{"formula": "AlB8Sc3", "sg": "P6/mmm, hexagonal", "xc": "r2SCAN meta-GGA", "energy of formation [eV/atom]": -0.70}
{"formula": "MoS4W", "sg": "R3m, rhombohedral", "xc": "GW (G0W0@HSE06)", "calculated smallest direct gap [eV]": 2.385, "lab value": "Mo0.5W0.5S2 (alloy, 2H, P63/mmc): smallest direct gap = 1.94 eV (80 K, reflectance spectroscopy)"}
{"formula": "Ca2F8Sn", "sg": "C2/m, monoclinic", "xc": "GGA-PBEsol", "remark": "without LO-TO splitting", "top optical phonon [cm-1]": 604}
{"formula": "AgKTe", "sg": "P-6m2, hexagonal", "xc": "PET-MAD-S 1.6 (machine-learned potential)", "volume [Å³/atom]": 32.6}